DFT results

As measured, Sn (I41/amd) has a volume of 27.05 Å³/atom (diffraction). Within GGA-PBE, Sn (space group Imma) is found to have a mean atomic volume of 28 Å³/atom.
orthorhombic Co2OF3 (space group Imma) was studied in PBE+U, where its largest on-site spin moment equals 3.050 μB.
Within GGA-PBEsol, wurtzite MgTe (space group P63mc) (-3% biaxial strain in the (0001) plane) is found to have a min. optical phonon freq. at Γ (imag. as negative) of 32.16 1/cm, a mean clamped-ion dielectric constant of 5.627, a mean long-wavelength refractive index of 2.372 and a birefringence Δn (n_e − n_o) of 0.032.
Experimentally, BaNbO3 (Pm-3m) has a volume of 13.18 Å³/atom (diffraction). cubic perovskite BaNbO3 (space group Pm-3m) was studied in MACE-MPA-0 (machine-learned potential), where its mean atomic volume equals 14 Å³/atom.
orthorhombic Cr2OSBr2 (space group Pmm2) was studied in r2SCAN+rVV10, where its mean atomic volume equals 20 Å³/atom.
orthorhombic AlGaInAs3 (space group Pmm2) was studied in PET-OMAD-S (machine-learned potential), where its mean atomic volume equals 24 Å³/atom.
Within r²SCAN, hexagonal ordered MnSe0.5Te0.5 (space group P-6m2) (+1.6% biaxial strain in the (0001) plane) is found to have a magnetic moment per atom of 0.0 Bohr magnetons per atom.
orthorhombic Sn3Cu12Sb (space group Pmm2) (-0.75% biaxial strain in the (001) plane) was studied in r²SCAN, where its mean atomic volume equals 14 Å³/atom.
SrBiFeMnO6 (space group R3) was studied in TPSS, where its magnetic moment per atom equals 0.8 Bohr magnetons per atom.
Within PBE0, rhombohedral AlGaMg3O6 (space group R3m) (+1.5% uniaxial strain along [0001]) is found to have a calculated E_g of 5.5 eV.
orthorhombic AlGa2B3N6 (space group Amm2) (at 1.5 GPa) was studied in PBE+D3(BJ), where its mean atomic volume equals 11 Å³/atom.
Within GGA-PBEsol, monoclinic ordered Hf0.25Ti0.75Si (space group Pm) is found to have a lattice constant a of 5.036 Å, a b of 3.654 Å, a c of 6.564 Å, a mass density of 5.973 g cm⁻³, an average distance from each atom to its closest neighbor of 2.492 Å and an angle between the a and c axes of the conventional cell of 90.55 °.